DFT results

With PBEsol, we obtain for monoclinic SiPSe3 (P2_1/c, #14) (remark: doubtful: it includes the strain energy of another functional's geometry) a ΔEf of 0.00 eV atom⁻¹.
With PBE, we obtain for tetragonal CsMnBi (P4/nmm, #129) (at the lattice parameters of RbMnBi) a net magnetic moment μ of 0.00 μ_B/atom.
Calculations on trigonal Li3Ag3NAs (P3m1, #156) with PBEsol yield a volumetric mass density of 6.156 g/cm3, a mean distance to the closest neighbouring atom of 2.369 Å, a lattice parameter a of 4.251 Å, a unit-cell parameter c of 7.470 Å and a mean N-site bond distance (CN = 11) of 2.599 Å.
With rev-vdW-DF2, we obtain for orthorhombic CrAlO2Cl2 (Pmm2, #25) (+3% [010] uniaxial strain) (remark: doubtful) a harmonic mean of the directional hole effective masses of 1.172 m₀.
With PET-OMat-S (machine-learned potential), we obtain for GeSi3 (R3m) (+3% biaxial strain in the (0001) plane) (remark: without LO-TO splitting) a highest-frequency Γ mode without LO–TO splitting of 469 1/cm. When Si0.75Ge0.25 (diamond-type random alloy, Fd-3m) is measured, the highest zone-centre phonon is 502 cm⁻¹ (film, 300 K, Raman scattering).
With PBEsol, we obtain for InGa2Sb3 (Cm) (Cm order with 50% unlike pairs) a volumetric mass density of 5.618 g/cm3, a mean distance to the closest neighbouring atom of 2.673 Å, a lattice parameter a of 22.94 Å, a unit cell dimension b of 4.419 Å, a unit-cell parameter c of 7.661 Å and an angle between the a and c axes of the conventional cell of 109.4 deg.
With PET-OMAD-S (machine-learned potential), we obtain for orthorhombic VCoSi (Pnma, #62) ((001)-plane biaxial strain: -3%) an average volume per atom of 11.2 Å3/atom. Measurements on unstrained VCoSi (Pnma) find a volume of 12.23 Å³/atom (293 K, diffraction).
Calculations on NbOsO4 (Cmmm) (+1% uniaxial strain along [100]) with r2SCAN yield an average volume per atom of 11.3 Å3/atom.